Calculated properties

[r2SCAN] Sr2SnH8 [C2/m], +2% biaxial strain in the (001) plane: energy relative to the unstrained cell = 1.875 meV/atom, mean in-plane stress, positive in tension = 1.168 GPa
[LAK] CuCo3W2 [R-3m]: density of states within about 0.2 eV of the Fermi level = 0.666 states/eV per atom, spin polarisation near the Fermi level = -46.35 %, largest spin moment on one atom = 2.047 μB
[SevenNet-0 (machine-learned potential)] Ga2Si2Se7 [C2/m]: volume = 27 Å³ per atom
[HSE06] α-PbO2-type SnO2 [Pbcn], -1.5% biaxial strain in the (100) plane: computed band gap = 3.2 eV [measured: SnO2 (Pbcn): band gap 3.74 eV (film, optical transmission)]
[r2SCAN] Pd3HfSi4 [Pm] (remark: doubtful: it includes the strain energy of another functional's geometry): energy of formation = -0.4 eV per atom
[r2SCAN] SnGe4Si7 [P3m1]: volume = 22 Å³ per atom
[PET-MAD-S 1.6 (machine-learned potential)] AlGa4N2As3 [R3m], (0001)-plane biaxial strain: +2%: volume = 18 Å³ per atom
[SevenNet-l3i5 (machine-learned potential)] Ag3CsF6 [Cmmm]: lowest optical phonon at the zone centre (negative if imaginary) = -83.25 cm⁻¹
[r2SCAN] Cu7Ni3 [C2/m], (010)-plane biaxial strain: +3%: lattice constant a = 13.13 Å, lattice constant b = 3.398 Å, lattice constant c = 5.158 Å, density = 9.154 g/cm³, mean distance to the nearest neighbour = 2.480 Å, shortest distance from Ni to its first shell of neighbours = 2.472 Å
[r2SCAN+rVV10] Ga3Co4V [Cmmm], Cmmm ordered phase, 33% dissimilar pairs: density of states within about 0.4 eV of the Fermi level = 0.420 states/eV per atom, spin polarisation near the Fermi level = 38.27 %, largest spin moment on one atom = 0.813 μB
[PET-OMat-S (machine-learned potential)] ordered HfCuGe0.5Si0.5As [P-4m2]: shear modulus (Hill average) = 61.98 GPa, Young's modulus (Hill average) = 158.8 GPa, elastic constant C11 = 216.4 GPa, elastic constant C12 = 84.05 GPa, elastic constant C13 = 87.70 GPa, elastic constant C33 = 152.5 GPa
[r2SCAN+D3(BJ)] Hf2VSSe5 [Cm]: density of states within about 0.2 eV of the Fermi level = 0.394 states/eV per atom, spin polarisation near the Fermi level = 68.32 %, largest spin moment on one atom = 1.442 μB
[r2SCAN] Cu4NiRu5 [P3m1] (remark: doubtful): volume = 13 Å³ per atom
[r2SCAN] MoV2O8 [C2/m], 8 GPa: longest distance from Mo to its first shell of neighbours = 1.893 Å, change in volume = -4.179 %
[r2SCAN+rVV10+SOC] Ge5H10N2Te2 [C2/c], 6 GPa: hole mass (harmonic mean over directions) = 0.979 m_e
[PET-OMAD-S (machine-learned potential)] WTa2SiC4 [P3m1]: energy of formation = 0.2 eV per atom
[TM] MnFe [R-3m]: net moment = 0.7 μB per atom
[PBEsol] ordered Hg0.4Cd0.6Se0.6Te0.4 [R3m]: volume = 31 Å³ per atom
[r2SCAN] AlScZnTe4 [I-4]: density = 4.562 g/cm³, mean distance to the nearest neighbour = 2.662 Å, lattice constant a = 6.310 Å, lattice constant c = 11.84 Å, mean distance from the Sc site to its 4 nearest neighbours = 2.806 Å
[SOGGA11] Cu4In3 [I4/mmm] (remark: doubtful): density of states within about 0.2 eV of the Fermi level = 0.349 states/eV per atom
[PBEsol] ZnCa3O4 [Amm2] (remark: doubtful): hole mass (harmonic mean over directions) = 4.402 m_e
[PBEsol] Al5Te6 [C2/m]: density of states within about 0.4 eV of the Fermi level = 0.282 states/eV per atom, shear modulus (Hill average) = 30.54 GPa, Young's modulus (Hill average) = 76.73 GPa, Poisson's ratio (Hill average) = 0.256, longitudinal speed of sound in a polycrystal = 4.160 km/s, transverse speed of sound in a polycrystal = 2.381 km/s
[r2SCAN+D3(BJ)] Hf3Ge3S2Se10 [Cm]: mean distance from the Ge site to its 6 nearest neighbours = 2.657 Å
[r2SCAN] ordered Ta0.5Nb0.5N [P-3m1]: density of states within about 0.2 eV of the Fermi level = 0.263 states/eV per atom, mean Fermi velocity = 4.372 10⁵ m/s
[vdW-DF-cx] Au3Pd2La2 [C2/m]: density of states within about 0.2 eV of the Fermi level = 0.446 states/eV per atom
[PBEsol] TaY2N3O [Immm], 10 GPa: computed band gap = 0.0 eV
[HSE06] Hg3BeS4 [P-43m] (remark: doubtful: the k-mesh, or the interpolation on it, may be too coarse): extinction coefficient at 589 nm = 0.171
[PBEsol] AlNiRu2 [Fm-3m], +1% (001) biaxial strain, out-of-plane dimension fixed: density of states within about 0.2 eV of the Fermi level = 1.162 states/eV per atom, mean Fermi velocity = 2.706 10⁵ m/s, energy relative to the unstrained cell = 3.808 meV/atom, mean in-plane stress, positive in tension = 4.967 GPa
[HSE06+D3] As2O3 [R3m], -3% uniaxial strain along [1-100] (remark: doubtful: two programs disagree under rVV10): lattice constant c = 11.47 Å
[HSE06] ZnPt2Ge2 [P-3m1], 6 GPa: density of states within about 0.2 eV of the Fermi level = 0.221 states/eV per atom
[r2SCAN] monoclinic tungstic oxide [P21/c], applied [010]–[001] shear of +1.5%: mean electron mass = 0.46 electron masses [measured: unstrained WO3 (P21/c): electron mass 0.9 m_e (298 K, approximate value)]
[GFN1-xTB (tight binding)] ordered Ta0.1Nb0.9 [P4/mmm], (001)-plane biaxial strain: +2%: energy relative to the unstrained cell = 7.355 meV/atom, mean in-plane stress, positive in tension = 2.793 GPa